Calculated properties

formula, space group, case, functional, remark, result, experimental value
V4WC4O, No. 166, -, PBEsol, -, frequency of the lowest Γ-point optical mode (negative values denote imaginary frequencies) 92.04 cm^-1, -
Na2AgTlF6, No. 146, -1% (11-20) biaxial strain, B3LYP, -, calculated electronic band gap 3.1 eV, -
Mg2Pt4B, No. 65, pressurized to 9 GPa, PBEsol, -, V/N 14 Å^3/atom, -
La2Ir3RhGe4, No. 115, pressurized to 20 GPa, PBEsol, -, V/N 17 Å^3/atom, -
CuZrF6, R-3, -, PBEsol+DMFT, -, calculated electronic band gap 6.3 eV, -
La4IrRh3Au2, Cm, +0.75% uniaxial strain along [100], r2SCAN+SOC, -, DOS within ~0.2 eV of E_F 0.613 states/eV per atom, -
CoNiAl5, R3m, -, PET-OMat-S (machine-learned potential), -, "stiffness matrix element C44 48.17 GPa; ν_H 0.308; longitudinal acoustic velocity (polycrystalline average) 6.390 km s⁻¹; speed of sound (shear waves, polycrystal) 3.364 km s⁻¹; Debye temperature from elastic constants 463.4 K", -
ytterbium(II) bromide, No. 164, -, TM, -, effective mass of electrons 0.33 m0, -
V2MnPd9, P4/mmm, on the lattice of Nb2MnPd9, PET-OMat-S (machine-learned potential), -, isotropic shear modulus μ (Hill approximation) 62.10 GPa; Young's modulus (Voigt–Reuss–Hill average) 160.3 GPa; stiffness matrix element C11 187.6 GPa; stiffness matrix element C12 99.73 GPa; stiffness matrix element C13 99.98 GPa; stiffness matrix element C33 175.7 GPa, -
Sc6MnTeSe, No. 189, -, PBEsol, -, E_f -0.7 eV/atom, -
C4H5N3O5, No. 2, -1.2% (001) biaxial strain, rVV10, doubtful, reciprocal of the direction-averaged inverse hole effective mass 3.584 m0, -
gadolinium orthogallate, No. 221, -, r2SCAN, -, isotropic shear modulus μ (Hill approximation) 116.8 GPa; Young's modulus (Voigt–Reuss–Hill average) 295.4 GPa; stiffness matrix element C11 377.6 GPa; stiffness matrix element C12 125.5 GPa; stiffness matrix element C44 111.0 GPa; largest local spin magnetic moment μ_spin 6.755 μ_B, -
Zn3SSeTe, No. 44, -1.5% strain applied along the [010] axis, HSE06@PBE, -, calculated minimum direct band gap 1.900 eV, -
ZrCoNiZn, No. 22, -3% (110) biaxial strain, r2SCAN, -, maximum first-shell bond length around cobalt 2.599 angstrom; out-of-plane strain normal to (110) 4.628 %, -
KRuF2Cl2, No. 123, -, mBEEF, -, DOS within ~0.2 eV of E_F 0.440 states/eV per atom; spin polarisation near the Fermi level -99.63 %; largest local spin magnetic moment μ_spin 0.838 μ_B, -
Sc4PtNi2Ga, R-3m, -, r2SCAN+rVV10, -, E_f -0.8 eV/atom, -
W2Mo2SeTe7, No. 156, -, TASK, -, effective mass of electrons 0.70 m0, -
YbPd2Pt, No. 123, +1.6% (001) biaxial strain, SCAN+rVV10, -, V/N 16 Å^3/atom, -
BaPdGa, No. 14, -, GAM, -, DOS within ~0.4 eV of E_F 0.671 states/eV per atom, -
LaPdZn, Pnma, -1% uniaxial strain along [001], HSE12s, -, DOS within ~0.4 eV of E_F 0.549 states/eV per atom, -
C8H32B6CrO2, No. 14, pressurized to 3 GPa, HSE06, "not the ground state; doubtful: the run may have ended in a false, metastable or unconverged electronic or spin state", reciprocal of the direction-averaged inverse hole effective mass 8.778 m0; largest local spin magnetic moment μ_spin 1.601 μ_B, -
SnHg3S4, No. 215, -, PBEsol, -, isotropic shear modulus μ (Hill approximation) 3.32 GPa; Young's modulus (Voigt–Reuss–Hill average) 9.75 GPa; stiffness matrix element C11 61.49 GPa; stiffness matrix element C12 49.21 GPa; stiffness matrix element C44 2.14 GPa, -
lutetium chloride, No. 176, -, r2SCAN+D3(BJ), -, calculated electronic band gap 4.4 eV, -
tetragonal silicon disulfide, No. 122, pressurized to 6 GPa, rSCAN, -, V/N 19 Å^3/atom, SiS2 (I-42d) at ambient pressure: volume = 21.34 Å³/atom (diffraction)